Within HSE06@PBE, a (010) slab of BaSeS (Cc) (7.4 Å thick layer) is found to have a valence band maximum below the vacuum level of 4.4 eV. Ga2AlAsSb2 (F222) was studied in GGA-PBEsol, where its average DOS within approximately ±0.4 eV of the Fermi level equals 0.367 states/eV per atom. A (001) slab of IrCo2 (C2/c) (6.3 Å thick layer) was studied in GGA-PBE, where its computed energy gap equals 0.0 eV. Within GGA-PBE, the Zn_Al defect (next to 4 Al, 2 Cu and 6 Ti) in Ti2CuAl3 (Cm) (with 8.33% zinc) is found to have an average DOS within approximately ±0.4 eV of the Fermi level of 0.752 states/eV per atom. Within SevenNet-0+D3(BJ) (machine-learned potential), magnesium silicon nitride (P3m1) is found to have a formation energy per atom of -1.0 eV atom⁻¹. Within GGA-PBE, a (11-20) slab of ordered AlP0.5As0.5 (R-3m) (5.5 Å thick layer) is found to have a work function of 4.7 eV. The O_i^0 defect in ScAl3C3 (P63/mmc) (42-atom cell, μi = μi(pure element)) was studied in SevenNet-0 (machine-learned potential), where its E_form equals 0.4 eV. A (010) slab of lanthanum lutetium oxide (P21/m) (5.6 Å thick layer) was studied in HSE06@PBE, where its conduction band minimum below the vacuum level equals 1.2 eV. Si5Ge3 (P-43m) was studied in LDA (remark: doubtful: it includes the strain energy of another functional's geometry), where its alloy formation energy referenced to the Fd-3m phases of germanium and silicon equals 15.05 meV/atom. Within HSE, rock-salt cesium chloride (Fm-3m) is found to have a computed energy gap of 6.2 eV. Experiment gives CsCl (Pm-3m) a band gap of 8.3 eV. A (11-20) slab of NbMoN2 (P63/mmc) (7.3 Å thick layer) was studied in GGA-PBE, where its work function equals 3.8 eV. The C_Ge^0 defect (site 2 of 2) in Si3CGe2 (P3m1) (24-atom cell, μi = μi(pure element)) was studied in GGA-PBE (remark: doubtful: it includes the strain energy of another functional's geometry), where its E_form equals 0.1 eV.